Silver substituting for cadmium (site 2 of 2) in ordered Mg$_{0.5}$Cd$_{0.5}$Se [Cm, No. 8] (1/8 substitution) was studied in PBEsol+D3(BJ) (remark: doubtful: the moment doesn't fit the electron count, so bands are partly filled on this k-mesh), where its net spin magnetisation per cell equals 0.817 μ_B and its maximum atom-resolved spin moment equals 0.122 μ_B. A sheet of Bi2S2Te [R-3m] (3 layers) was studied in rVV10, where its EA equals 5.26 eV. Within DFT-r2SCAN, the (10$\bar{1}$0) facet of MnGe (manganese monogermanide) [P6/mmm, No. 191] (d$_{slab}$ = 7.2 Å) is found to have a density of states N(E) averaged over approximately E$_F$ ± 0.2 eV of 0.527 states/eV per atom, a DOS spin polarization near E$_F$ of -8.06 % and a maximum atom-resolved spin moment of 3.121 μ_B. Experiment gives CdSe2 (Pa-3) a = 6.615 Å. pyrite-type CdSe$_2$ was studied in DFT-r2SCAN, where its unit-cell edge length a equals 6.682 Å. Within rVV10+SOC, Y$_2$ScTi$_3$Pt$_3$ [Amm2, No. 38] is found to have a volume per atom of 20.3 Å3/atom. Hf substituting for Ba (14-fold site) in Ba5Ga5Sn [P-6m2] (1 in 15) was studied in DFT (LDA), where its density of states N(E) averaged over approximately E$_F$ ± 0.4 eV equals 0.443 states/eV per atom. Sc4TaPN4 [Immm, #71] was studied in MACE-MPA-0 (machine-learned potential), where its bulk modulus equals 185 GPa. The (100) surface of SrTe2 [I4/mcm] (10.4 Å film) was studied in PBEsol+D3, where its EA equals 3.80 eV. When undoped MgTi2O5 (pseudobrookite, Cmcm) is measured, the band gap is 3.4 eV. Within r²SCAN50, vanadium substituting for titanium in MgTi$_2$O$_5$ (magnesium dititanate) [C2/c, No. 15] (1/12 substitution) is found to have a computed largest gap near E$_F$ of 7.663 eV, a computed HOMO-LUMO gap of 7.663 eV, a net spin magnetisation per cell of 1 μ_B and a maximum atom-resolved spin moment of 0.834 μ_B. Within SCAN+rVV10, bismuth substituting for germanium (5-fold site) in La$_3$Pd$_4$Ge$_4$ [C2/m, No. 12] (1/12 substitution) is found to have a density of states N(E) averaged over approximately E$_F$ ± 0.4 eV of 0.609 states/eV per atom. The (100) surface of MgPdGa [Pnma] (8.7 Å film) was studied in DFT-r2SCAN, where its work function equals 3.64 eV. A neutral aluminum-on-hafnium antisite in Hf$_2$Ti$_2$Al$_3$ [Cmmm, No. 65] (supercell size: 28 atoms) was studied in DFT-r2SCAN, where its average outward movement of the atoms coordinating the defect site equals 0.002 Å and its displacement d$_{max}$ of the most displaced host atom equals 0.041 Å. A neutral cesium vacancy in ordered Cs$_{0.5}$Rb$_{0.5}$C [Pnma, No. 62] (32-atom cell, chemical potentials of the pure elements) was studied in MACE-MPA-0+D3(BJ) (machine-learned potential), where its E$_{form}$ equals 1.44 eV. Within HISS, the (010) Hf$_3$Rh$_2$CuGaAl$_2$ surface [Amm2, No. 38] (d$_{slab}$ = 18.5 Å) (remark: doubtful: it includes the strain energy of another functional's geometry) is found to have a surface energy σ of 2.42 J/m^2. A neutral Zn-on-Co antisite in YCo2Zn10 [C2/m] (26-atom cell) was studied in PBEsol+DMFT, where its largest screened d-shell local moment in the paramagnetic phase equals 0.597 μ_B and its maximum equal-time d-shell moment equals 1.443 μ_B. Within DFT-HSE06, a neutral aluminum vacancy (12-fold site) in YRhAl$_5$ [P4/mmm, No. 123] (supercell size: 56 atoms) is found to have a density of states N(E) averaged over approximately E$_F$ ± 0.4 eV of 0.235 states/eV per atom. the (11$\bar{2}$0) Mo$_2$CoNi$_2$Si$_4$ surface [P$\bar{3}$m1, No. 164] (d$_{slab}$ = 7.5 Å) was studied in DFT-HSE06, where its density of states N(E) averaged over approximately E$_F$ ± 0.2 eV equals 0.530 states/eV per atom. Within DFT-r2SCAN, the (11-20) surface of IrCo2AgAl4 [R-3m] (4.2 Å film) is found to have a work function of 4.71 eV. Copper substituting for palladium (site 1 of 4) in Pd$_9$Al$_2$Bi [P4/mmm, No. 123] (1/36 substitution) was studied in PET-OMat-S (machine-learned potential), where its substitution energy equals 0.60 eV. Within PET-MAD-S 1.6 (machine-learned potential), a neutral rhodium vacancy (site 3 of 3) in La$_2$IrRh$_3$Ga$_4$ [P$\bar{4}$m2, No. 115] (30-atom cell, chemical potentials of the pure elements) is found to have an E$_{form}$ of 1.64 eV. the (10$\bar{1}$0) Pt$_3$B$_2$ surface [R$\bar{3}$c, No. 167] (d$_{slab}$ = 5.1 Å) was studied in DFT-r2SCAN (remark: doubtful), where its density of states N(E) averaged over approximately E$_F$ ± 0.2 eV equals 0.285 states/eV per atom. A neutral Bi vacancy in KCu2BiCl6 [R-3] (40-atom cell) was studied in DFT-HSE06, where its computed largest gap near E$_F$ equals 2.225 eV, its computed HOMO-LUMO gap equals 0.288 eV, its net spin magnetisation per cell equals 3 μ_B and its maximum atom-resolved spin moment equals 0.365 μ_B. the (11$\bar{2}$0) CsScS$_2$ surface [R3m, No. 160] (d$_{slab}$ = 17.2 Å) was studied in MGGAC, where its EA equals 1.57 eV. Within DFT-r2SCAN, MgHg4STe4 [I-4m2] is found to have a volume per atom of 33.1 Å3/atom.